Simulation summary

compound & symmetry & system & method & remark & result & measured \\
\hline
Ca2Ge & Pnma & - & r2SCAN & - & energy of formation -0.72 eV/atom & - \\
LiGaSSe & Pmn21 & (100) surface, 9.7 Å film & PBE & - & electron affinity 3.51 eV & - \\
monoclinic Mg$_2$GeSiN$_4$ & Pc & - & PBEsol & - & lattice constant a 5.087 Å; lattice constant b 5.388 Å; lattice constant c 8.278 Å & - \\
monoclinic Zn$_3$S$_2$Se & Cc & - & Stillinger-Weber (force field) & - & volume 21.0 Å³/atom & - \\
hexagonal WSeS & P-6m2 & Mo$_{W}$ (next to 6 Se), 1/12 substitution & LDA & doubtful: it includes the strain energy of another functional's geometry & substitution energy -0.49 eV & - \\
monoclinic ZrS$_3$ & P2$_1$/m & N$_{S}$ (site 3 of 3), biaxial ε$_∥$ = +2% on (001), doping level 1/24 & rVV10 & - & net spin moment of the cell 1 μB; largest spin moment on one atom 0.255 μB & - \\
trigonal Cu$_2$HfP$_2$ (0001) surface & P-3m1 & 6.1 Å thick film & LDA & - & density of states within about 0.2 eV of the Fermi level 0.196 states/eV per atom & - \\
tetragonal TaSi$_2$ (0 0 1) surface & I4/mmm & 4.1 Å thick film & BLYP & doubtful: it includes the strain energy of another functional's geometry & surface energy 1.26 J/m2 & - \\
ilmenite-type ZnSnO$_3$ & - & Cd$_{Zn}$, 1/8 substitution & HSE06@PBE & - & calculated widest gap near the Fermi level 3.119 eV; calculated gap between filled and empty levels 3.119 eV & undoped ZnSnO3 (R-3): band gap = 3.7 eV (powder, optical absorption) \\
orthorhombic GaTeCl & Pnnm & sheet, 1L & SCAN & - & electron affinity 4.18 eV & - \\
theta-Al2O3 & C2/m & (110) surface, 8.6 Å film & HSE06@PBE & - & calculated band gap 4.95 eV & bulk Al2O3 (θ, C2/m): band gap = 7.4 eV \\
GeBiSbTe4 & R3m & sheet, 1 layer & HSE06 & doubtful & ionization energy 4.82 eV & - \\
monoclinic Ta$_3$NbV$_2$AsP$_5$ & Cm & - & PBE & doubtful: it includes the strain energy of another functional's geometry & energy of mixing from Ta3Nb3AsP5 and Ta3V3AsP5 in the Cm structure 10.82 meV/atom & - \\
monoclinic Ga$_5$As$_4$Sb (0 1 0) surface & Cm & 4.1 Å thick film & r2SCAN & doubtful: it includes the strain energy of another functional's geometry & surface energy 0.52 J/m2 & - \\
orthorhombic Ni$_3$Sn (1 0 0) surface & Pmmn & 4.2 Å thick film & LDA & - & calculated band gap 0.00 eV & bulk Ni3Sn (P63/mmc): band gap = 0 eV (a metal, no gap) \\
monoclinic Cu$_2$GaAlO$_4$ & C2/m & H$_{i}$ (q = 0), 32-atom simulation cell, +2.4% equibiaxial strain parallel to (10-10) & PBEsol & - & calculated gap between filled and empty levels 0.000 eV & - \\